Simulation summary

We ran DFT-PBE on Ge2InBiTe5 (space group P3m1) and found that its electronic density of states near the Fermi level (within about 0.2 eV) is 0.313 states/eV per atom.

We ran rSCAN on WCoNi2 (space group F-43m) and found that its electronic density of states near the Fermi level (within about 0.2 eV) is 1.078 states/eV per atom and its average electron speed at the Fermi level is 2.121 10⁵ m/s.

We ran DFT-PBE on C5Si (space group P3m1) and found that its orientationally averaged effective hole mass (harmonic average) is 0.536 m0.

We ran PW91 on Sc5InN6 (space group P2/m) and found that its orientationally averaged effective hole mass (harmonic average) is 0.452 m0.

When PtNi5 (space group P-3m1) is calculated with DFT (r2SCAN) (remark: doubtful: it includes the strain energy of another functional's geometry), the formation energy is 0.04 eV/atom.

When ordered Ca0.5Sr0.5TiO3 (space group Amm2) is calculated with DFT-PBE, the me* is 0.65 m0.

We ran HSE06@PBE on CSi2O6 (space group C2) and found that its computed minimum vertical band gap is 8.634 eV.

We ran DFT-PBEsol on a free-standing 2D crystal of GST124 (GeSb2Te4) and found that its computed minimum vertical band gap is 0.524 eV.

When Pd5PtGe3 (space group Amm2) (-3% biaxial strain in the (001) plane) is calculated with DFT-PBEsol, the lattice parameter along the a axis is 3.381 Å, the length of lattice vector b is 11.17 Å, the c-axis lattice parameter is 6.970 Å, the ρ is 11.93 g/cc, the average nearest-neighbour interatomic distance is 2.485 Å and the min. Ge–1NN distance is 2.434 Å.

When galena (lead(II) sulfide) (at 4 GPa) is calculated with DFT-PBEsol, the volume is 24.2 Å³/atom. In the lab, PbS (Fm-3m) at ambient pressure shows a volume of 26.15 Å³/atom (diffraction).

We ran DFT-PBE on ordered Ge0.5Si0.5O2 (space group Cmmm) (on the lattice of SnSiO4) and found that its lowest zone-center optical phonon frequency (negative if imaginary) is 126.5 1/cm.

When KAsO3 (space group Fd-3m) (at 4 GPa) is calculated with PET-OMat-S (machine-learned potential), the volume is 12.3 Å³/atom. Experimentally, KAsO3 (P21/c) at ambient pressure has a volume of 17.39 Å³/atom (300 K, diffraction).

We ran RPBE on CdCuO2 (space group P-4m2) and found that its volume is 13.0 Å³/atom.

When beta-tin silicon is calculated with DFT-PBEsol, the ρ is 3.102 g/cc, the average nearest-neighbour interatomic distance is 2.489 Å, the lattice parameter along the a axis is 4.804 Å, the c-axis lattice parameter is 2.605 Å and the mean bond length between the Si site and its 6 nearest neighbours is 2.528 Å. Measurements on Si (Fd-3m) find a density of 2.3 g/cm³ (bulk).

We ran MACE-MPA-0 (machine-learned potential) on ordered Sn0.125Ge0.125Si0.75 (space group P-42m) and found that its elastic stiffness coefficient c44 is 45.12 GPa, its isotropic Poisson ratio (VRH) is 0.289, its empirical Vickers hardness estimate is 5.805 GPa, its longitudinal acoustic velocity (polycrystalline average) is 6.253 km/s, its S-wave velocity of the polycrystalline material is 3.406 km/s and its θD^el is 400.4 K.

We ran DFT-PBEsol on In2GaAlO6 (space group P-6m2) (+1% biaxial strain in the (0001) plane) and found that its computed minimum vertical band gap is 1.788 eV.